crystal  space group  case  method  remark  result  expt.
wurtzite boron phosphide  -  -  PET-OMAD-S+D3(BJ) (machine-learned potential)  -  mean atomic volume 11.3 Å^3/atom  BP (F-43m): volume 11.77 Å³/atom (diffraction)
Ge3Al5  Cmmm  -  LDA  doubtful  density of states N(E) averaged over approximately EF ± 0.2 eV 0.405 states/eV per atom  -
Cd5Hg2S6Se  Imm2  [100] axis strained uniaxially by -1%  PET-OMat-S (machine-learned potential)  -  mean atomic volume 26.8 Å^3/atom  -
AuGaSTe  Cc  -  HSE06  -  transverse sound velocity vt of the polycrystalline aggregate 1.421 km s⁻¹; Debye temperature derived from elastic moduli 156.6 K  -
Sc2TiGaC  P4/mmm  -  PET-OMat-S (machine-learned potential)  -  bulk elastic modulus 113 GPa  -
CsCu2BiCl6  R-3  -  LDA  -  wavenumber of the lowest-lying optical phonon at the Brillouin zone centre (negative if imaginary) 10.88 cm⁻¹  -
Fr4AuBr3  Cmmm  -  PET-MAD-S 1.6 (machine-learned potential)  without LO-TO splitting  highest Γ-point phonon frequency 68 cm⁻¹  -
MoN2F4  P-1  +0.8% uniaxial strain along [100]  rVV10  -  wavenumber of the lowest-lying optical phonon at the Brillouin zone centre (negative if imaginary) 28.46 cm⁻¹  -